First-principles data

| Crystal | Symmetry | System | Functional | Remark | Result | lab value |
|---|---|---|---|---|---|---|
| tetragonal Mn2Co4ZnIn | P4/mmm | - | HSE06 | doubtful: it includes the strain energy of another functional's geometry | alloy formation enthalpy from the Fm-3m parent compounds MnCo2Zn and MnCo2In 7.387 meV atom⁻¹ | - |
| CaFe2SiP | - | (100) thin film, roughly 8 angstroms thick | r²SCAN | - | electronic DOS in a window of about ±0.2 eV centered on the Fermi energy 0.431 states/eV per atom; spin polarisation of the electronic states near the Fermi level -14.15 %; highest spin magnetic moment among all atomic sites 2.512 μB | - |
| tetragonal Ta5Se2 | I4/mmm | 2D slab, thickness of 2 layers | r2SCAN+D3(BJ) | - | avg. NN distance r_NN 2.752 Å; separation of the outermost nuclei along the surface normal 20.55 Å; mean layer spacing 11.62 Å | - |
| tetragonal Zr2Nb2Ta4Si3Ge | I4mm | - | r²SCAN | - | enthalpy of formation -0.6 eV per atom | - |
| monoclinic AgCuSnTe3 | P21/m | neutral Te_Sn defect, 24-site supercell | r2SCAN+rVV10 | - | electronic DOS in a window of about ±0.4 eV centered on the Fermi energy 0.474 states/eV per atom | - |
| monoclinic BiSb2GaSe6 | Cm | 2D slab, 1-layer | rVV10 | - | enthalpy of formation -0.2 eV per atom | - |
| moganite (silica) | - | Yb_Si defect (site 2 of 2), on 1 of 12 sublattice sites | r2SCAN+D4 | - | total spin moment per cell 2 μB; highest spin magnetic moment among all atomic sites 1.121 μB | - |
| tetragonal NbAu2Zn3 | P4/mmm | (101) facet, film thickness 5.5 Å | HSE06 | - | computed E_g 0.0 eV | - |
| monoclinic Ir3Zn7 | C2/m | (100) facet, film thickness 13.3 Å | r2SCAN+SOC | - | work function φ 4.8 eV | - |
| TaMnPt2 | P4/mmm | - | PBEsol | - | highest spin magnetic moment among all atomic sites 2.392 μB | - |
| orthorhombic Ag2BiO3 | Pnn2 | Zn_Ag defect (3-fold site), on 1 of 8 sublattice sites | MACE-MPA-0 (machine-learned potential) | - | substitutional energy -2.2 eV | - |
| delafossite silver gallium oxide | R-3m | Hf_Ga defect, on 1 of 7 sublattice sites | TASK | - | computed widest DOS gap near the Fermi level E_F 1.619 eV; computed ε(lowest unoccupied) − ε(highest occupied) 0.000 eV | undoped AgGaO2 (3-layer polytype, R-3m): band gap 2.5 eV (powder, diffuse reflectance) |
| trigonal HfVS4 | P-3m1 | - | MVS | - | electronic DOS in a window of about ±0.4 eV centered on the Fermi energy 0.381 states/eV per atom; spin polarisation of the electronic states near the Fermi level 88.92 %; highest spin magnetic moment among all atomic sites 1.226 μB | - |
| monoclinic Sc4FeBi | C2/c | (001) facet, film thickness 5.2 Å | r2SCAN+SOC | - | surface formation energy 1.3 J m⁻² | - |
| Ba5NbN4F2 | Amm2 | C substituting for N (4-fold site), 1 in 16 | r²SCAN | - | substitutional energy 2.4 eV | - |
| hexagonal Th5Pb3 | P63/mcm | Ge_Pb defect, on 1 of 12 sublattice sites | r²SCAN | - | electronic DOS in a window of about ±0.4 eV centered on the Fermi energy 0.782 states/eV per atom | - |